Computed values

Formula  Symmetry  System  Functional  Remark  Result  lab value
Pb1 Te1 Y2  P4/mmm  temperature: 300  Boltzmann equation in r²SCAN+rVV10  -  mean ratio of phonon line width to phonon frequency at 300 K (DFT-BTE, r2SCAN) 0.58 %; relative coherence contribution to the lattice thermal conductivity at 300 K (BTE, r2SCAN) 0.47 %  -
Cd5 Se1 Te4  I-4  -  hybrid DFT (HSE06)  -  computed smallest direct gap 1.52 eV  Cd5 Se1 Te4 (alloy, F-43m): band gap 1.43 eV (photoluminescence)
Sc2BiTe  Pbcm  -  DFT (r2SCAN)  -  net magnetic moment μ 0.00 μ_B/atom  -
Ga1 Mg1 N1 O1  Pca2₁  -  DFT (r2SCAN)  -  κ_lat along the a axis at 300 K from the phonon Boltzmann equation in r2SCAN 55.23 W/(m·K); b-axis κl at T = 300 K obtained by solving the BTE with the r²SCAN functional 41.50 W/(m·K); c-axis κ_lat at 300 K from first-principles Boltzmann transport (r²SCAN) 65.29 W/(m·K); MFP below which phonons contribute 50% of κ_lat at 300 K (r²SCAN, BTE) 179.2 nm; lattice contribution to the thermal conductivity at 300 K (directional average, single isotope per element, r2SCAN + BTE) 57.26 W/(m·K); 4-phonon to total scattering rate ratio for heat-carrying modes (phonon BTE, r2SCAN, 300 K) 2.7 %  -
wurtz-stannite Ag₂CdGeS₄  -  -  r²SCANh  -  net magnetic moment μ 0.00 μ_B/atom  -
perovskite calcium manganite  Pnma  -  r²SCAN+U+rVV10  -  net magnetic moment μ 0.00 μ_B/atom  -
germanium dioxide  Fdd2  -  r²SCAN+rVV10  -  mass density 3.79 g/cm^3; energy above the lowest-energy combination of other phases 218 meV per atom; cohesive energy 4.94 eV atom⁻¹  GeO2 (phase not stated): cohesive energy 5.01 eV per atom (heats of formation); GeO2 (tetragonal, P42/mnm): density 6.239 g/cm³ (298 K)
C3 N1 Zr4  R-3m  -  DFT (r2SCAN)  -  compression modulus 237 GPa  -
Cu3 La4 Sb8  I-42m  -  r²SCAN, for the best-conducting or the mean polarisation  above a zero of ε1 at 1.78 eV that is too damped to count  energy ħω_pl of the lowest plasma resonance (highest-conductivity or mean polarisation) 14.68 eV  -
O9 Ta3 Y1  P2₁/m  -  G0W0@r²SCAN  -  G0W0 Fermi surface complexity factor for holes 5.0; minimum directional hole effective mass (G₀W₀) 1.44 m0; G0W0 hole effective mass along the heaviest direction 9.27 m0; assured hole complexity factor (G0W0) 2.0; assured m*_DOS,h (G₀W₀) 2.74 m0  -
Ba1 Bi2 O4  C2/m  -  hybrid DFT (HSE06)  -  computed smallest direct gap 4.05 eV; mass density 6.49 g/cm^3; energy above the lowest-energy combination of other phases -35 meV per atom  -
β-gallium oxyhydroxide  Pmn2₁  -  r²SCAN+rVV10  -  mass density 5.47 g/cm^3; energy above the lowest-energy combination of other phases 10 meV per atom; cohesive energy 4.54 eV atom⁻¹  GaO(OH) (phase not stated): density 5.23 g/cm³ (orthorhombic)
CaOs2Al10  Cmcm  -  DFT (r2SCAN)  -  computed band gap 0.00 eV  -
Cu1 In1 La2 S5  Pnma  -  hybrid DFT (HSE06)  -  net magnetic moment μ 0.00 μ_B/atom  -
Al3 Pd1 Si2 Y3  P-62m  -  DFT (r2SCAN)  -  average volume per atom 19.4 A^3/atom  -
Ca2 In1 Pd2  C2/c  (010) face  DFT (r2SCAN)  -  WF 3.33 eV  -
Be1 Hg1 Se2  I-42d  temperature: 300  DFT (PBEsol)  -  κL along the c axis at 300 K from the phonon BTE with PBEsol 1.72 W/(m·K)  -
Rb2Au3Pb  Pmma  -  DFT (r2SCAN)  -  average volume per atom 30.1 A^3/atom  -
zircon-type thorium silicate  -  -  r²SCAN+rVV10  -  average volume per atom 13.4 A^3/atom  volume 13.45 Å³/atom (diffraction)
C1 N2 Zr6  P-31m  -  DFT (r2SCAN)  -  width of the hyperbolic energy window 0.00 eV; CIE 1976 a,b chroma 5; lightness L* 72; a* (redness/greenness) 2; b* 5; minimum plasma energy over polarizations 3.08 eV  -
Ba1 O9 Si4  P-6c2  -  DFT (r2SCAN)  -  clamped-ion dielectric permittivity ε(∞) 2.75; lowest optical phonon frequency at Γ 78 cm⁻¹; wavenumber of the highest vibrational mode at the Brillouin zone center with TO–LO splitting 1176 cm⁻¹; mean polar phonon frequency 135 cm⁻¹  -
Ge1 Hf2  I4/mcm  -  DFT (r2SCAN)  -  heat of formation -0.72 eV atom⁻¹  -
Hf1 Ta1 W3 Zr1  R3m  (01-15) face  DFT (r2SCAN)  -  E_surf 2.90 J m-2  -
Cu3 Se2  P-42₁m  -  DFT (r2SCAN)  the magnetic order is undecided  net magnetic moment μ 0.11 μ_B/atom  -
Sr2Pd2Sn  Fdd2  -  r²SCAN, with independent particles  -  imaginary part of the film's refractive index at 365 nm 1.97; Re(ñ) of the film at 365 nm 1.61  -
Ga1 O3 Si1  P-31m  -  r²SCAN, intrinsic part, bands filled at 300 K  -  spin Hall conductivity (r2SCAN) 0 ħ/e S/cm; r2SCAN spin Hall conductivity with spin polarization parallel to the spin current 0 ħ/e S/cm  -
BaSr5O6  C2/m  -  hybrid DFT (HSE06)  -  computed band gap 4.42 eV  -
chalcopyrite magnesium silicon arsenide  -  temperature: 300, mass of: Mg, mass: 65.4  Boltzmann equation in r²SCAN, with Mg's mass set to 65.4  -  coherence fraction κC/(κP + κC) at 300 K from r2SCAN BTE calculations with one element's mass modified 1.00 %; four-phonon contribution to the total scattering rate of heat-carrying phonons at 300 K with one element's mass modified (BTE, r2SCAN) 8.0 %; mean free path above which phonons carry half of the heat at 300 K (Boltzmann transport equation, r²SCAN, altered mass for one element) 190.1 nm; BTE-calculated LTC along the a axis at 300 K using r2SCAN with one element assigned a different mass 13.60 W/(m·K); r2SCAN lattice thermal conductivity κ_lat in the b direction at 300 K from the Boltzmann transport equation with one element's mass altered 13.60 W/(m·K); κL along c at 300 K (r2SCAN BTE, mass of one atomic species changed) 12.40 W/(m·K)  -
Co8 Fe1 Zr3  P-4m2  -  DFT (r2SCAN)  -  modulus of rigidity 72 GPa; Young modulus 189 GPa  -
Cu1 O1 Sc3  Cmcm  -  DFT (r2SCAN)  -  electrical resistivity due to phonon scattering at 300 K in the direction of highest conductivity (r²SCAN plus any spin-orbit coupling correction) 70.54 μΩ·cm  -
Mg3 Sc2  I4/mmm  (001) face  r²SCAN+rVV10  -  E_surf 0.89 J m-2  -
H1 O1 S1 Y1  Pnma  -  DFT (r2SCAN)  -  net magnetic moment μ 0.00 μ_B/atom  -